compound  symmetry  system  theory  result  experiment
TaNbSi<sub>4</sub>  P4/mmm, #123  -  DFT-PBEsol  volume 14.4 Å³/atom  -
NaAlSi  F-43m  -  DFT-PBEsol  lowest optical phonon at the zone centre (negative if imaginary) 261.6 cm⁻¹; mean lattice thermal conductivity at 300 K 8.046 W/(m K); mean lattice thermal conductivity at 300 K with a single isotope of each element 8.057 W/(m K)  -
CuAu-ordered GaAlN<sub>2</sub>  -  -  DFT-PBEsol  formation energy -1.04 eV/atom  -
B1 CaTe  -  at a pressure of 2 GPa  GW (G0W0@PBE)  calculated band gap 2.57 eV  CaTe (Fm-3m) at ambient pressure: optical gap = 4.1 eV
HgZnAs  F-43m, #216  -  DFT-PBEsol  formation energy 0.21 eV/atom  -
CaSSe<sub>4</sub>  Cmcm, #63  -  DFT (r2SCAN)  density 3.506 g/cm³; mean distance to the nearest neighbour 2.353 Å; lattice constant a 8.748 Å; lattice constant b 8.370 Å; lattice constant c 10.04 Å; mean distance from the Se site to its first shell of neighbours 2.251 Å  -
NaN3  R-3m  -  DFT-PBEsol  calculated smallest direct gap 4.422 eV  -
B2AsSb  R3m  -  DFT-PBEsol  calculated smallest direct gap 1.422 eV  -